DFT results

Task: estimate the optB86b-vdW result for MnNaCs$_2$H$_6$ (#164).
Answer: largest spin moment on one atom 2.050 μB

Q: What does WC give for VScO$_3$ (#62)?
A: The largest spin moment on one atom is 1.729 μB.

Q: What does DFT (r2SCAN) give for NiKCs$_2$F$_6$ (#225)?
A: The largest spin moment on one atom is 2.185 μB.

Q: What does DFT-PBEsol give for Eu$_2$SiS$_4$ (europium thiosilicate) (#11)?
A: The largest spin moment on one atom is 6.851 μB.

Q: What does HSE06+D3(BJ) give for Pt$_2$Sn$_2$VSe$_{10}$ (#164)?
A: The largest spin moment on one atom is 1.957 μB.

Task: estimate the Hartree-Fock result for OsBaF$_6$ (#166).
Answer: largest spin moment on one atom 1.408 μB

Q: What does DFT-PBEsol give for the (100) surface of zircon-type holmium arsenate (10.6 Å film)?
A: The largest spin moment on one atom is 3.886 μB.

Task: estimate the optB88-vdW result for RuRbCl$_6$ (#166).
Answer: largest spin moment on one atom 1.772 μB

Task: estimate the DFT-PBEsol result for the (110) surface of Al$_2$AgMn (#123) (9.8 Å film).
Answer: largest spin moment on one atom 2.900 μB

Q: What does AM05 give for NiWO4 (P2/c) (remark: not the ground state)?
A: The largest spin moment on one atom is 1.509 μB.
In experiments on NiWO4 (P2/c), the ordered moment is 2.25 μB (for Ni, by neutron diffraction, on a single crystal).

Task: estimate the hybrid DFT (HSE06) result for NiPd$_2$CoFe$_4$ (#139).
Answer: largest spin moment on one atom 3.272 μB

Task: estimate the HSE06+D3(BJ) result for a two-dimensional structure of VHf$_2$S$_6$ (#148) (2 layers).
Answer: largest spin moment on one atom 1.045 μB